formula; space group; system; functional; result; experiment
orthorhombic potassium copper gold oxide (K2CuAuO4); Amm2, No. 38; fixed Rb2CuAuO4 cell; r2SCAN; calculated minimum direct band gap 1.367 eV; -
tetragonal barium cadmium tungsten oxide (Ba2CdWO6); I4/m, No. 87; -; HSE06; calculated minimum direct band gap 4.848 eV; -
Pb2HfZrO6; P1; at 6 GPa; rev-vdW-DF2; calculated minimum direct band gap 2.459 eV; -
orthorhombic strontium calcium zinc arsenide (SrCaZnAs2); Cmc2_1, No. 36; ε_biax = +0.8% in the (100) plane; HSE06; "calculated minimum direct band gap 1.391 eV; strain energy per atom 0.880 meV atom⁻¹; average in-plane normal stress (+ tensile, − compressive) 0.687 GPa"; -
monoclinic barium magnesium oxide (BaMg4O5); C2/m, No. 12; -; PBE0-1/3; calculated minimum direct band gap 5.795 eV; -
orthorhombic gallium aluminum nitride (GaAl2N3); C222, No. 21; -; r2SCAN; calculated minimum direct band gap 3.828 eV; GaAl2N3 (alloy, P63mc): band gap = 4.87 eV (film, optical transmittance and reflectance)
tetragonal BeAg2SiTe4; I-42m, No. 121; -; HSE06; calculated minimum direct band gap 0.953 eV; -
monoclinic Na4AuIBrCl; P2/m, No. 10; uniaxial [001] strain of +1.6%; PBE0; calculated minimum direct band gap 3.498 eV; -